Simulation summary

Q: What does the RPA on formation and cohesion (on PBEsol's orbitals) give for ordered PtSn0.5Si0.5 [No. 14] (remark: from white Sn)?
A: The formation energy by the RPA is -0.61 eV per atom.

Task: estimate the PET-OMat corrected by r²SCAN, by classical dynamics at 300 K result for UO3 [Pnma] (temperature: 1200).
Answer: linear thermal expansion at 300 K in dynamics under a potential corrected by DFT -3.7 10⁻⁶/K

Task: estimate the PBE result for monoclinic lithium metaborate.
Answer: density 2.09 g/cm³, energy above competing phases -10 meV/atom and cohesive energy 5.91 eV/atom
As measured, it has a density of 2.18 g/cm³.

Task: estimate the PBE result for CaAs2O6 [No. 162].
Answer: density 4.42 g/cm³, energy above competing phases -70 meV/atom and cohesive energy 4.70 eV/atom

Q: What does r2SCAN give for K2Sr(O2)2 [No. 115]?
A: The magnetic moment is 0.00 μB/atom.

Q: What does r²SCAN+rVV10 give for NaAgF4 [No. 140]?
A: The formation energy is -1.91 eV/atom.

Task: estimate the r2SCAN result for UTc2B6 [No. 166].
Answer: density 9.69 g/cm³, energy above competing phases 142 meV/atom, cohesive energy 6.55 eV/atom and states at Fermi level 0.43 per eV per atom

Task: estimate the r2SCAN result for Ca7Zr3Sb2O18 [No. 143].
Answer: density 4.57 g/cm³, energy above competing phases 21 meV/atom and cohesive energy 6.02 eV/atom

Task: estimate the r2SCAN result for Mg2MnAs2 [No. 72].
Answer: largest atomic moment 3.64 μB, magnetisation 0.00 T and lead of parallel spins over the best other order -426 meV per magnetic atom

Task: estimate the r2SCAN result for Fe2CoGa [No. 216].
Answer: volume 11.8 Å³/atom
In experiments on Fe2CoGa (Fm-3m), the volume is 11.99 Å³/atom (diffraction).

Task: estimate the r2SCAN result for CaGdMg6 [No. 225].
Answer: volume 26.3 Å³/atom

Task: estimate the r2SCAN result for Ti2IrSi2 [C2/m].
Answer: density 7.66 g/cm³, energy above competing phases 88 meV/atom, cohesive energy 6.04 eV/atom and states at Fermi level 0.60 per eV per atom

Q: What does r2SCAN give for KRuS2 [I-42d]?
A: The density is 3.55 g/cm³, the cohesive energy is 4.00 eV/atom and the states at Fermi level is 0.487 per eV per atom.

Q: What does r2SCAN give for lithium ozonide (LiO3) [No. 102]?
A: The formation energy is -0.60 eV/atom.

Task: estimate the r2SCAN result for TiMnCo [Imma].
Answer: volume 13.5 Å³/atom

Task: estimate the r²SCAN+U result for KMnFeO4 [No. 1].
Answer: formation energy -1.88 eV/atom

Task: estimate the r²SCAN+rVV10 result for TbTe [Fm-3m].
Answer: formation energy -1.56 eV/atom
In the lab, it shows a formation enthalpy of -340 kJ/mol, or -1.762 eV/atom (powder, 298 K, EMF of concentration cells).

Q: What does PBE give for Li5AuO4 [C2/m]?
A: The density is 4.69 g/cm³, the energy above competing phases is -17 meV/atom and the cohesive energy is 3.90 eV/atom.

Task: estimate the r2SCAN result for NaBC5 [No. 44].
Answer: volume 10.9 Å³/atom

Task: estimate the PBE result for mitrofanovite Pt3Te4.
Answer: volume 24.7 Å³/atom
When it is measured, the volume is 23.21 Å³/atom (diffraction).

Task: estimate the r²SCAN+rVV10 result for TiVSe2I2 [No. 44].
Answer: formation energy -1.06 eV/atom

Task: estimate the HSE06 result for BaCdOS [No. 186].
Answer: calculated least direct gap 3.08 eV

Q: What does HSE06+D3 give for LaCI [No. 12]?
A: The volume is 26.8 Å³/atom.

Q: What does HSE06 give for lithium aluminum disulfide (LiAlS2) [No. 33]?
A: The magnetic moment is 0.00 μB/atom.